Calculated properties

PbBe4SSe4 (space group #44) was studied in DFT (PBEsol), where its volume per atom equals 19.4 Å³ per atom.

CsRbSCl6 (space group P42/mmc) was studied in DFT (PBEsol), where its E_f equals -1.13 eV per atom.

MgZnSe2 (space group P3m1) was studied in vdW-DF-cx, where its CBM effective mass equals 0.14 m₀.

AlGa2Sb3 (space group I-4m2) was studied in r2SCAN meta-GGA, where its direction-averaged hole mass mh (harmonic mean) equals 0.116 m₀.

Within PET-OMAD-S (machine-learned potential), IrPtGeSi (space group Pm) (+2.4% biaxial strain in the (001) plane) is found to have an E_strain of 15.23 meV per atom and a mean in-plane stress σ∥ (positive = tensile) of 6.402 GPa.

Within MACE-MPA-0 (machine-learned potential), beta′-TiNi2Al is found to have a modulus of rigidity (Hill average) of 54.81 GPa, a Hill-averaged Young's modulus of 147.2 GPa, an elastic tensor component C11 of 189.3 GPa, an elastic tensor component C12 of 139.6 GPa, an elastic tensor component C44 of 92.40 GPa and a νH of 0.343. Experimentally, TiNi2Al (phase not stated) has a Young's modulus of 262.3 GPa (reaction phase in brazed joint, nanoindentation).

Cd3ZnSe4 (space group P21) (+1.5% uniaxial strain along [001]) was studied in DFT (PBEsol), where its direction-averaged hole mass mh (harmonic mean) equals 0.181 m₀, its E_strain equals 0.790 meV per atom and its uniaxial stress (+ tensile, − compressive) equals 0.717 GPa.

ThGeO4 (space group I41/a) (+0.75% biaxial strain in the (001) plane) was studied in r2SCAN meta-GGA (remark: doubtful), where its direction-averaged hole mass mh (harmonic mean) equals 1.700 m₀.

An atomically thin sheet of BiSbIBr5 was studied in DFT (PBE) (remark: doubtful), where its ionisation energy equals 6.80 eV.

indium gallium aluminum phosphide (InGaAlP3) (space group #8) (biaxially strained by +1.6% in the (100) plane) was studied in DFT (PBEsol) (remark: doubtful), where its CBM effective mass equals 0.12 m₀.

Within DFT-LDA, yttrium indium oxide (space group #155) is found to have a volume per atom of 13.3 Å³ per atom. When YInO3 (P63cm) is measured, the volume is 13.86 Å³/atom (diffraction).

Within rev-vdW-DF2, lithium aluminum oxide (space group #99) (keeping the LiGaO2 lattice) (remark: doubtful) is found to have a direction-averaged hole mass mh (harmonic mean) of 1.144 m₀.